First-principles data

According to r2SCAN+SOC, Lu₈Te (P6̄2m) has an average DOS within approximately ±0.2 eV of the Fermi level of 0.837 states/eV per atom.

According to r²SCAN, In₂Ag₃Sn₂ (C2/m) (under +2.25% shear between [100] and [010]) has an average DOS within approximately ±0.2 eV of the Fermi level of 0.313 states/eV per atom.

According to GGA-PBEsol, Sr2CoWO6 (Fm-3m) has an average DOS within approximately ±0.2 eV of the Fermi level of 0.423 states/eV per atom, a spin polarisation in the vicinity of the Fermi level of -97.49 % and a largest atomic spin magnetic moment of 2.580 μB. In experiments on Sr2CoWO6 (P21/c), the ordered moment is 2.35 μB (powder, for Co, 4 K, neutron diffraction).

At the LDA level, LaPbPI₂ (P6̄m2) shows an average DOS within approximately ±0.2 eV of the Fermi level of 0.257 states/eV per atom.